Q: What does HSE06 give for rhombohedral Al3In2N5 (space group R3m) (+2% equibiaxial strain in (0001))?
A: The theoretical minimum direct energy gap is 2.144 eV.

Task: estimate the DD-r2SCANH result for tetragonal Al2InScN4 (space group P-4m2).
Answer: theoretical minimum direct energy gap 3.638 eV

Task: estimate the HISS+SOC result for antiperovskite PbSr3O (-1% equibiaxial strain in (110)) (remark: doubtful: the k-points may have missed a band edge, or a crossing of bands).
Answer: theoretical minimum direct energy gap 0.156 eV

Q: What does MVS give for orthorhombic Sr6SiGeO2 (space group Imm2) (P = 2 GPa)?
A: The theoretical minimum direct energy gap is 0.627 eV.

Q: What does SCAN0 give for rhombohedral Zn4CdS2Te3 (space group R3m)?
A: The theoretical minimum direct energy gap is 2.186 eV.

Task: estimate the TASK result for rhombohedral RbClF2 (space group R-3m) (in the KClF2 lattice).
Answer: theoretical minimum direct energy gap 4.739 eV

Q: What does r2SCANh give for tetragonal MgSrRb2Sb2 (space group P-4m2)?
A: The theoretical minimum direct energy gap is 1.901 eV.

Q: What does HSE06 give for rhombohedral CdThNAs (space group R-3m) (+1.5% axial strain along [11-20] at fixed cross-section)?
A: The theoretical minimum direct energy gap is 1.216 eV, the energy relative to the unstrained structure is 2.341 meV per atom and the longitudinal stress in uniaxial tension (+) or compression (−) is 2.355 GPa.

Task: estimate the r2SCAN+D3(BJ) result for In2AsPSe8 (space group P1).
Answer: theoretical minimum direct energy gap 1.223 eV

Q: What does HSE06 give for hexagonal SrRbCO3F (space group P-6m2) (+1% equibiaxial strain in (10-10))?
A: The theoretical minimum direct energy gap is 5.915 eV.

Task: estimate the HISS result for tetragonal Cu2BaSiS4 (space group I-42m).
Answer: theoretical minimum direct energy gap 2.866 eV

Q: What does r2SCAN+SOC give for triclinic SnZnAu2S3Se (space group P1)?
A: The theoretical minimum direct energy gap is 1.653 eV.

Q: What does M06-SX give for rhombohedral ZnCdLi2P2 (space group R3m)?
A: The theoretical minimum direct energy gap is 1.865 eV.

Task: estimate the vdW-DF2 result for cubic CaSrCs2H6 (space group Fm-3m).
Answer: theoretical minimum direct energy gap 3.196 eV

Task: estimate the HSE06 result for hexagonal boron nitride (space group P-6m2) (uniaxially strained by -3% along [1-100]).
Answer: theoretical minimum direct energy gap 5.895 eV
Measurements on BN (hexagonal (layered), P63/mmc) find a smallest direct gap of 6.42 eV (film, 300 K, photocurrent excitation spectroscopy).

Task: estimate the r2SCANh result for GaNbO4 (space group F-43m).
Answer: theoretical minimum direct energy gap 6.428 eV